First-principles data

* (010) M'-TaYO4 surface in P2/c, No. 13, thickness t = 16.3 Å: HSE06@PBE computed E_gap 6.04 eV; vs experimental value: TaYO4 (P2/c): optical gap 5.1 eV (at an unstated temperature, from absorption and luminescence, on a powder)
* WRu3 in P63/mmc, (0001) surface, 4.3 Å film: PBEsol work function 4.97 eV
* NiPt2Pd in Pmmm, No. 47: WC density of states within about 0.2 eV of the Fermi energy 1.625 states/eV per atom, avg. Fermi velocity vF 2.672 10⁵ m/s, spin polarisation of the electronic states near the Fermi level -34.47 %, highest spin moment of any atom 0.809 μB
* FeB-type TiSi in Pnma: PBE density of states within about 0.4 eV of the Fermi energy 0.386 states/eV per atom
* Ti2NbHfPb4O12 in Amm2, No. 38: SevenNet-0 (machine-learned potential) V/N 13.7 Å3/atom
* CdCl2 in R-3m, sheet, 4 layers: r²SCAN conduction band minimum below the vacuum level 4.02 eV
* AgTaS3 in Cmcm, Nb substituting for Ta, 1 in 6: MACE-MPA-0 (machine-learned potential) energy of substitution 0.12 eV
* (0001) Ga3Pt2 surface in P-3m1, No. 164, thickness t = 21.0 Å: PBEsol density of states within about 0.2 eV of the Fermi energy 0.223 states/eV per atom
* MoTe4Br in P-1, sheet, 2 layers: r²SCAN ionisation energy 5.13 eV
* ordered W0.5Mo0.5Te1.25S0.25Se0.5 in Cm, No. 8, neutral V_Te center (site 5 of 5), supercell size: 24 atoms, reference: pure elements: r²SCAN (remark: doubtful: it includes the strain energy of another functional's geometry) E_form 2.18 eV
* ordered CuInS0.5Te1.5 in C2, No. 5: PBE+U effective mass of electrons 0.05 mₑ
* MnZnO2 in P-6m2, (11-20) surface, 3.6 Å film: PBEsol (remark: not the ground state) magnetic moment 1.23 μ_B/atom
* Ti in P6/mmm, (0001) surface, 6.5 Å film: PBE density of states within about 0.2 eV of the Fermi energy 1.297 states/eV per atom
* HfSiO4 in Cmmm, No. 65: SevenNet-0 (machine-learned potential) V/N 10.3 Å3/atom; vs experimental value: HfSiO4 (I41/amd): volume 10.73 Å³/atom (diffraction)
* Zr2VN3 in P-3m1: PBEsol (remark: doubtful) a 3.133 Å, c-axis lattice parameter 7.523 Å, theoretical density 7.151 g/cc, avg. NN distance rNN 2.179 Å, min. internuclear distance 2.121 Å
* Si2CGe in I-42d, (110) surface, 3.5 Å film: PBEsol surface energy per unit area 1.08 J m⁻²
* (110) rocksalt YN surface, thickness t = 20.8 Å: HSE06@PBE (remark: doubtful: the step to a band edge, which was taken from another method's bands, may not hold here) ionisation energy 3.59 eV
* Ni2Pd2PtFe in C2, No. 5: PBEsol a 4.616 Å, unit cell dimension b 8.013 Å, c-axis lattice parameter 4.474 Å, theoretical density 12.40 g/cc, avg. NN distance rNN 2.600 Å, β (conventional cell) 109.9 deg
* (11-20) ordered Rb0.5K0.5H surface in R-3m, No. 166, thickness t = 4.1 Å: PBE+D3(BJ) (remark: doubtful: it includes the strain energy of another functional's geometry) surface energy per unit area 0.31 J m⁻²
* alpha-cristobalite GeO2 in P41212: HSE06@PBE computed lowest direct band-gap energy E_dir 5.079 eV; vs experimental value: GeO2 (rutile, P42/mnm): band gap 4.68 eV (10 K, optical absorption)
* In2SiGeO7 in Cm, No. 8: PBEsol V/N 12.5 Å3/atom
* CsPbI3 in I4/mcm, S substituting for I (4-fold site), 16.7% S: HSE06 computed widest gap in the density of states around EF 1.383 eV, computed highest occupied to lowest unoccupied eigenvalue gap 0.000 eV
* PtPdSrAs2 in Cmme, No. 67, Ag_Pt center, on 1 of 6 sublattice sites: PBEsol energy of substitution 1.10 eV
* Pb2AlCo2 in P-3m1, No. 164: LDA a 3.984 Å, c-axis lattice parameter 6.607 Å, theoretical density 10.22 g/cc, avg. NN distance rNN 2.510 Å, min. internuclear distance 2.386 Å